Simulation summary

compound; symmetry; system; functional; remark; average volume per atom [Å3/atom]; experimental value
ordered AlP0.5As0.5; R-3m; -; PET-OMat-S+D3(BJ) (machine-learned potential); -; 22; -
Mg4Zn2STe5; P3m1; -; PET-MAD-S 1.6 (machine-learned potential); -; 24; -
Y3Pd2Al7; R-3m; -; vdW-DF2; -; 20; -
Zr2InN MAX phase; -; +1% uniaxial strain parallel to [0001]; rVV10; -; 18; -
magnesium niobate (MgNb2O6); P-31m; -; DFT (PBEsol); -; 12; MgNb2O6 (Pbcn): volume 11.31 Å³/atom (diffraction)
CBrN; Pmmn; -; DFT (LDA); doubtful: it relaxed to a cell whose proportions differ from the given one's by over 8%; 20; -
Gd2O2Te; I4/mmm; -; DFT (r2SCAN); -; 20; volume 19.67 Å³/atom (diffraction)
ordered Al0.25In0.75Se; P1; -; r2SCAN+D3(BJ); -; 28; -
intermetallic RhIn2; Fm-3m; -; BEEF-vdW; -; 22; -
gahnite (zinc aluminate); -; -; rigid-ion Morse (force field); -; 9; volume 9.46 Å³/atom (diffraction)
HgZn5S5Se; P3m1; -0.8% uniaxial strain parallel to [0001]; hybrid DFT (HSE06); -; 21; -
WZn6; Fm-3m; -; DFT (PBEsol); -; 16; -
Ti8C2N3; C2/m; +1.5% biaxial strain in the (001) plane; PET-OMat-S (machine-learned potential); -; 12; -
BaCuO6I; P312; -; DFT (r2SCAN); -; 15; -
intermetallic Zr3Ti3Sn2Ga; P-62m; -; PET-OMat-S (machine-learned potential); -; 20; -
AlPO4; P6422; +2% biaxial strain in the (0001) plane; SevenNet-0 (machine-learned potential); -; 15; unstrained AlPO4 (P3121): volume 12.89 Å³/atom (diffraction)